| Compound | Space group | System | Method | Remark | Result | lab value |
|---|---|---|---|---|---|---|
| ordered Mg0.25Zn0.75O | I-42m | -1.5% biaxial strain in the (100) plane | HSE06@PBE | - | calculated direct band gap 2.992 eV | Mg0.25Zn0.75O (alloy, P63mc): band gap 3.83 eV (film, optical absorption) |
| Cu3IrZr4 | P4/mmm | - | MACE-MPA-0 (machine-learned potential) | - | ΔHf -0.3 eV per atom | - |
| KBiTi2O6 | Fm-3m | - | revPBE | doubtful | directionally averaged hole effective mass (harmonic mean) 1.408 m_0 | - |
| BaNaP6 | Cm | - | MACE-MPA-0 (machine-learned potential) | - | average volume per atom 24 Å3/atom | - |
| WTaS4 | - | nanosheet, -1.5% biaxial strain in its plane | DFT (PBEsol) | - | DOS near EF (about ±0.2 eV) 0.445 states/eV per atom | - |
| Ba2HfZrO6 | P4/mmm | -0.8% biaxial strain in the (110) plane | DFT (PBEsol) | - | cell parameter a 4.159 Å; lattice parameter c 8.263 Å; mass density 7.441 g cm⁻³; mean nearest-neighbour (NN) spacing 2.240 Å; d_min(Ba–first shell) 2.921 Å; largest Ba–ligand distance in the first coordination shell 2.960 Å | - |
| ordered MgHf0.5Zr0.5O3 | P4/mmm | - | DFT (r2SCAN) | - | average volume per atom 13 Å3/atom | - |
| Cu2InAlO4 | P-3m1 | +1.2% uniaxial strain along [1-100] | DFT (r2SCAN) | - | calculated bandgap 1.0 eV | - |
| TiCrN2 | P-6m2 | - | SevenNet-l3i5 (machine-learned potential) | - | average volume per atom 11 Å3/atom | - |
| Ag3CdNiSe4 | P-43m | no spin | DFT (PBE) | - | calculated bandgap 0.0 eV | - |
| Sn2Al2FeMn | P-4m2 | -1.2% biaxial strain in the (001) plane | DFT (PBEsol) | - | net magnetic moment μ 0.4 Bohr magnetons per atom | - |
| Al2In4P5Sb | Pm | - | DFT (PBEsol) | - | d_min(Sb–first shell) 2.616 Å; largest Sb–ligand distance in the first coordination shell 2.770 Å | - |
| ordered Hf0.5Zr0.5O2 | P21/c | - | SevenNet-0 (machine-learned potential) | - | relative energy vs. the R-3m polymorph -41.59 meV/atom | - |
| TaLuO4 | P-4m2 | - | SevenNet-0 (machine-learned potential) | - | average volume per atom 11 Å3/atom | TaLuO4 (P2/c): volume 11.92 Å³/atom (diffraction) |
| ordered W0.5Mo0.5Ge0.25Si1.75 | P4mm | - | DFT (PBE) | - | average volume per atom 14 Å3/atom | - |
| Pd5PtFe2 | P4/mmm | - | PET-OMat-S (machine-learned potential) | - | incompressibility 154 GPa | - |
| BiCd2Cl | R-3m | - | DFT (PBE) | - | DOS near EF (about ±0.2 eV) 0.327 states/eV per atom; avg. Fermi velocity vF 6.872 10⁵ m/s | - |
| Ta2O5 | Pmmn | -1% biaxial strain in the (001) plane | HSE06@PBE | - | calculated bandgap 4.2 eV | unstrained Ta2O5 (phase not stated): band gap 4.0 eV (approximate) |
| InGaAs2 | P3m1 | - | PET-OMAD-S (machine-learned potential) | - | incompressibility 58 GPa | - |
| AlSb | - | +3% biaxial strain in the (110) plane, other dimensions held | mBJ | doubtful | me* 0.10 m_0 | unstrained AlSb (F-43m): electron mass 0.39 m_e (300 K) |
| TbH2 | Fm-3m | -1.5% biaxial strain in the (111) plane | CHGNet 0.3.0 (machine-learned potential) | not the ground state | strain energy 2.124 meV/atom; average in-plane stress (σxx + σyy)/2 (tensile > 0) -2.005 GPa | - |
| Ti2GaTlS6 | Pmm2 | +1.6% biaxial strain in the (001) plane, other dimensions held | DFT (LDA) | - | calculated bandgap 0.0 eV | - |
| CdBa3P2O | P4/mmm | - | PET-OMat-S (machine-learned potential) | - | average volume per atom 33 Å3/atom | - |
| orthorhombic PdGe | - | - | RPBE | - | ΔHf -0.4 eV per atom | - |